Computed values

## ZrTiSe2Te2, Ta substituting for Zr in a sheet, 1 in 12
DFT (PBEsol) results
lattice parameter a: 3.647 Å
cell parameter along the b axis: 6.338 Å
vertical distance between the top and bottom atoms: 3.676 Å
average bond length at the dopant site (6 nearest neighbors): 2.642 Å
per-atom area change ΔA/A_0: -0.619 %

## MgTi2C in R-3m, Si substituting for C, 1 in 7
DFT (r2SCAN) results
lattice parameter a: 3.149 Å
lattice constant c: 22.31 Å
average bond length at the dopant site (6 nearest neighbors): 2.367 Å
ΔV_atom/V_atom: 4.001 %

## ZrNbNO3 in P21
hybrid DFT (HSE06) results
lattice parameter a: 5.062 Å
cell parameter along the b axis: 5.090 Å
lattice constant c: 5.284 Å

## CaCu2GeSe4 in I-42m
hybrid DFT (HSE06) results
lattice parameter a: 6.179 Å
lattice constant c: 10.20 Å
crystal density: 4.740 g/cm3
average distance from each atom to its closest neighbor: 2.455 Å
separation of the closest pair of atoms: 2.366 Å

## Ga2AlAsSe3 in Cm, substitutional Hg impurity at the Al site, 1 in 6
DFT (r2SCAN) results
lattice parameter a: 13.21 Å
cell parameter along the b axis: 3.875 Å
lattice constant c: 6.866 Å
average bond length at the dopant site (4 nearest neighbors): 2.642 Å
ΔV_atom/V_atom: 0.844 %

## gallium tantalate in C2/m
hybrid DFT (HSE06) results
lattice parameter a: 12.53 Å
cell parameter along the b axis: 3.750 Å
lattice constant c: 6.685 Å
crystal density: 6.958 g/cm3
average distance from each atom to its closest neighbor: 1.884 Å
β (conventional cell): 107.0 degrees

## In2PAs in Pca21
DFT (r2SCAN) results
lattice parameter a: 7.347 Å
cell parameter along the b axis: 7.355 Å
lattice constant c: 7.339 Å

## Ba4N2HBr in R-3m
DFT (r2SCAN) results
lattice parameter a: 4.076 Å
lattice constant c: 44.45 Å
crystal density: 5.127 g/cm3
average distance from each atom to its closest neighbor: 2.895 Å
separation of the closest pair of atoms: 2.776 Å

## Cs2Cd2AsBi in P4mm
DFT (r2SCAN) results
lattice parameter a: 4.873 Å
lattice constant c: 8.963 Å

## Ge4SSe3 in P21/m
rVV10 results
lattice parameter a: 8.963 Å
cell parameter along the b axis: 3.895 Å
lattice constant c: 11.18 Å
crystal density: 4.763 g/cm3
average distance from each atom to its closest neighbor: 2.568 Å
β (conventional cell): 90.40 degrees

## ZrNi2Si2 in I4/mmm, substitutional Mg impurity at the Ni site, 1 in 10
DFT (r2SCAN) results
lattice parameter a: 3.750 Å
lattice constant c: 9.865 Å
average bond length at the dopant site (4 nearest neighbors): 2.437 Å
ΔV_atom/V_atom: 2.329 %

## wurtz-stannite Li2CdGeS4
hybrid DFT (HSE06) results
lattice parameter a: 7.778 Å
cell parameter along the b axis: 6.864 Å
lattice constant c: 6.405 Å
experiment: a = 7.737, b = 6.85, c = 6.369 Å (296 K, diffraction, on the paper's own axes)

## Mg2ZrTiN4 in P2/m, substitutional P impurity at the N site (next to 3 Mg, 1 Ti and 2 Zr), 1 in 16
DFT (r2SCAN) results
lattice parameter a: 5.454 Å
cell parameter along the b axis: 3.196 Å
lattice constant c: 5.441 Å
average bond length at the dopant site (6 nearest neighbors): 2.415 Å
ΔV_atom/V_atom: 5.688 %

## BaAg2GaGe in P4/nmm
DFT (r2SCAN) results
lattice parameter a: 4.602 Å
lattice constant c: 10.94 Å

## Ti2Ru4PtAl3 in Cm, Ga substituting for Al (next to 3 Al, 8 Ru and 3 Ti), 1 in 9
DFT (r2SCAN) results
lattice parameter a: 7.418 Å
cell parameter along the b axis: 4.282 Å
lattice constant c: 9.070 Å
average bond length at the dopant site (14 nearest neighbors): 2.788 Å
ΔV_atom/V_atom: 0.061 %

## Mo3Al2C in P4132
DFT (r2SCAN) results
lattice parameter a: 6.853 Å
experiment: a = 6.864 Å (single crystal, 300 K)

## Sc5Sb3S in P-31m, substitutional Cl impurity at the S site, 1 in 6
DFT (r2SCAN) results
lattice parameter a: 8.466 Å
lattice constant c: 6.179 Å
average bond length at the dopant site (6 nearest neighbors): 2.722 Å
ΔV_atom/V_atom: 0.065 %

## PdCuAgAu5 in C2/c
DFT (r2SCAN) results
remark: doubtful: the k-mesh, or the interpolation on it, may be too coarse
lattice parameter a: 5.672 Å
cell parameter along the b axis: 16.46 Å
lattice constant c: 5.656 Å

## Cu2B2SSe3 in C2, substitutional P impurity at the S site, 1 in 4
DFT (r2SCAN) results
lattice parameter a: 10.78 Å
cell parameter along the b axis: 5.285 Å
lattice constant c: 5.156 Å
average bond length at the dopant site (2 nearest neighbors): 1.947 Å
ΔV_atom/V_atom: 0.253 %

## TaNbCo8Al2 in P3m1
DFT (r2SCAN) results
lattice parameter a: 4.735 Å
lattice constant c: 7.688 Å

## FeNiGa2 in P4/mmm
DFT (r2SCAN) results
lattice parameter a: 4.001 Å
lattice constant c: 2.928 Å

## MoSn5 in I4/mcm
DFT (r2SCAN) results
lattice parameter a: 7.181 Å
lattice constant c: 11.05 Å

## H2InAsO5 in P-1, Sn substituting for As, 1 in 4
hybrid DFT (HSE06) results
lattice parameter a: 5.631 Å
cell parameter along the b axis: 5.751 Å
lattice constant c: 6.937 Å
average bond length at the dopant site (4 nearest neighbors): 1.945 Å
ΔV_atom/V_atom: 3.061 %

## Heusler Co2MnGa in Fm-3m, substitutional As impurity at the Co site, 1 in 16
DFT (PBEsol) results
lattice parameter a: 5.674 Å
average bond length at the dopant site (8 nearest neighbors): 2.532 Å
ΔV_atom/V_atom: 2.204 %

## BaSrTl2I6 in R3, substitutional Te impurity at the I site (site 1 of 2), 8.33% Te
DFT (r2SCAN) results
lattice parameter a: 8.676 Å
lattice constant c: 22.95 Å
average bond length at the dopant site (4 nearest neighbors): 3.331 Å
ΔV_atom/V_atom: -1.606 %

## MgY2CoC in P4/mmm
DFT (r2SCAN) results
lattice parameter a: 5.083 Å
lattice constant c: 3.650 Å

## fluorite-type cobalt disilicide in Fm-3m, substitutional Cr impurity at the Si site, 1 in 16
DFT (r2SCAN) results
lattice parameter a: 5.318 Å
average bond length at the dopant site (4 nearest neighbors): 2.256 Å
ΔV_atom/V_atom: 0.164 %

## YSc4Ni5 in P4/mmm
DFT (r2SCAN) results
lattice parameter a: 3.198 Å
lattice constant c: 15.91 Å
crystal density: 5.737 g/cm3
average distance from each atom to its closest neighbor: 2.728 Å
average distance from Y to its 14 nearest neighbors: 3.064 Å

## Zr2Nb3Fe in R-3m
DFT (r2SCAN) results
lattice parameter a: 5.602 Å
lattice constant c: 12.29 Å
crystal density: 7.714 g/cm3
average distance from each atom to its closest neighbor: 2.747 Å
average distance from Nb to its 12 nearest neighbors: 2.938 Å

## In4GaAl3Sb8 in Cm
DFT (r2SCAN) results
lattice parameter a: 14.89 Å
cell parameter along the b axis: 4.494 Å
lattice constant c: 15.58 Å
β (conventional cell): 99.97 degrees

## ScTl2SbTe4 in P2/m, Cd substituting for Tl (site 1 of 2), 1 in 8
DFT (r2SCAN) results
lattice parameter a: 7.616 Å
cell parameter along the b axis: 4.347 Å
lattice constant c: 8.273 Å
average bond length at the dopant site (6 nearest neighbors): 3.257 Å
ΔV_atom/V_atom: -1.605 %

## Ga6AlP6As in R3m
DFT (r2SCAN) results
lattice parameter a: 3.879 Å
lattice constant c: 66.51 Å